Calculated properties

[DFT (r2SCAN)] Ac1 Li2 Na1 P2 (P-3m1, trigonal): average volume per atom = 20.3 Å^3/atom
[DFT-PBEsol] InAlSe2 (R-3m) (remark: without LO-TO splitting): highest optical phonon frequency at Γ = 335 cm^-1
[PET-MAD-S 1.6 (machine-learned potential)] Cd4 Pb3 S6 Se1 (R3m, rhombohedral): ΔHf = -0.66 eV atom⁻¹
[DFT-PBEsol] Cl6 Na2 Sn1 (Fm-3m, cubic): theoretical band gap = 2.22 eV
[hybrid DFT (HSE06)] ordered Cd0.8Zn0.2O (I4, tetragonal): theoretical band gap = 1.01 eV; vs expt.: Cd0.8Zn0.2O (alloy, Fm-3m): optical gap = 2.52 eV (film, Optical gap)
[MEAM (force field)] Co2 Fe2 Mn3 (Fmmm, orthorhombic), at 6 GPa (remark: doubtful: it relaxed to a cell whose proportions differ from the given one's by over 8%): average volume per atom = 11.4 Å^3/atom
[SevenNet-l3i5+D3(BJ) (machine-learned potential)] C12 Cl8 N4 O2 (C2/m, monoclinic) (remark: without LO-TO splitting): highest optical phonon frequency at Γ = 1665 cm^-1
[DFT-PBEsol] VCoGe (Pnma): ΔHf = -0.38 eV atom⁻¹
[hybrid DFT (HSE06)] Ag1 Ni1 (Pmma, orthorhombic), spin-polarized, FM (remark: doubtful: it includes the strain energy of another functional's geometry): ΔHf = 0.18 eV atom⁻¹
[optB86b-vdW] Ta3TiC2Si2 (P3m1): density of states N(E) averaged over approximately EF ± 0.2 eV = 0.412 states/eV per atom
[r2SCAN+D3(BJ)] Se8 W2 Zr1 (P-3m1, trigonal): theoretical band gap = 0.59 eV
[TM] VPtS3Se (P3m1), spins alternating (10-10) planes (remark: doubtful: it includes the strain energy of another functional's geometry): total energy referenced to the ferromagnetically initialised calculation = 50.48 meV per V atom